DFT results

Ga3Al5As8 [P3m1], P3m1 order with 12% unlike pairs; DFT-PBE; formation energy per atom: -0.43 eV per atom
In6GaP7 [R3m, no. 160]; DFT-PBEsol; hole effective mass (harmonic mean over directions): 0.130 m_e
CsCl-type AgLa; DFT-PBEsol (remark: without LO-TO splitting); maximum zone-center phonon frequency (no LO-TO splitting): 103 cm-1
GeSi5 [P31m, no. 157]; HSE03; calculated band-gap energy: 0.85 eV
Al6P5As [P3m1, no. 156], keeping the Ga6P5As lattice; HSE06@PBE; calculated band-gap energy: 1.95 eV
ordered Cd0.5Zn0.5S0.5Se0.5 [P3m1, no. 156], uniaxial strain ε = -0.8% along [0001]; PET-OMat-S (machine-learned potential); frequency of the lowest Γ-point optical mode (negative values denote imaginary frequencies): 47.25 cm-1
otavite (CdCO3) [R-3c]; WC; mean atomic volume: 11.4 A^3/atom; vs lab value: volume = 11.39 Å³/atom (diffraction)
InGaNSb [P3m1, no. 156], +1% isotropic strain within the (0001) plane; PBE+D3 (remark: doubtful); Fermi velocity averaged over the Fermi surface: 4.149 10⁵ m/s
SiO2 [P6322, no. 182], (11-20) in-plane biaxial strain of +1.5%, no out-of-plane cell relaxation; PBE+D3; electron effective mass: 0.56 m_e; vs lab value: SiO2 (amorphous): electron mass = 0.5 m_e (film, tunnelling effective mass, thermally grown thin oxide, Fowler-Nordheim tunnelling)
CoVAs2 [Pmn21]; DFT-r2SCAN; net magnetic moment μ: 0.52 Bohr magnetons per atom
InC [P63/mmc, no. 194]; DFT-PBEsol; formation energy per atom: 1.40 eV per atom
In3PAs2 [P3m1, no. 156]; GFN1-xTB (tight binding); elastic tensor component C44: 13.78 GPa; νH: 0.373; theoretical Vickers hardness (Hv, empirical model): 2.405 GPa; polycrystalline longitudinal sound velocity: 3.860 km/s; aggregate shear-wave velocity VS: 1.736 km/s; θD from the mean sound velocity: 193.1 K
CoSbS [P213]; DFT-PBEsol (remark: without LO-TO splitting); maximum zone-center phonon frequency (no LO-TO splitting): 350 cm-1
GeSiO3 [Amm2]; HSE06@PBE; calculated band-gap energy: 3.93 eV
HfZrGe2O8 [C2/m], on the lattice of HfZrTi2O8; r²SCAN+D3(BJ); hole effective mass (harmonic mean over directions): 1.133 m_e
GaAlSeS [P3m1], +1.2% biaxial strain in the (0001) plane; MACE-MPA-0+D3(BJ) (machine-learned potential); mean atomic volume: 23.5 A^3/atom
HfPdSi2 [Pmc21, no. 26]; DFT-PBEsol; theoretical density: 8.939 g/cm³; mean nearest-neighbour distance: 2.502 Å; a-axis lattice constant: 3.661 Å; unit-cell parameter b: 4.925 Å; lattice parameter c: 7.028 Å; average of the 7 shortest interatomic distances from the Hf site: 2.690 Å
h-BN [P63/mmc], +5.4% shear strain between [1-100] and [11-20]; HSE06@PBE; calculated smallest direct gap: 4.805 eV; vs lab value: BN (hexagonal (h-BN), P63/mmc): smallest direct gap = 6.4 eV (film, 300 K, photocurrent spectroscopy)
LaNbO4 [Cmmm, no. 65]; DFT-PBE; mean atomic volume: 15.0 A^3/atom; vs lab value: LaNbO4 (C2/c): volume = 13.95 Å³/atom (diffraction)
Ta3TiP4 [Pm-3m, no. 221]; rSCAN; density of states within about 0.2 eV of the Fermi energy: 0.670 states/eV per atom
BaBPF10 [P-62m, no. 189], +0.5% isotropic strain within the (0001) plane; DFT-PBE; a-axis lattice constant: 10.66 Å; lattice parameter c: 6.197 Å; theoretical density: 3.017 g/cm³; mean nearest-neighbour distance: 1.633 Å; shortest bond length from Ba to its first coordination sphere: 2.660 Å; maximum first-shell bond length around barium: 3.009 Å; vs lab value: unstrained BaBPF10 (P-62m): a = 10.225, c = 6.154 Å (single crystal, 200 K, single-crystal X-ray diffraction)
Hg3S2Te [P3m1]; DFT-HSE06; calculated band-gap energy: 0.00 eV
L12 NiPt3 [Pm-3m]; DFT-PBEsol (remark: without LO-TO splitting); maximum zone-center phonon frequency (no LO-TO splitting): 214 cm-1
ordered In0.5Al0.5P [R3m, no. 160], uniaxial strain ε = -1.2% along [11-20]; DFT-r2SCAN; a-axis lattice constant: 4.021 Å; lattice parameter c: 39.60 Å; theoretical density: 3.690 g/cm³; mean nearest-neighbour distance: 2.423 Å; shortest bond length from Al to its first coordination sphere: 2.355 Å; maximum first-shell bond length around aluminum: 2.434 Å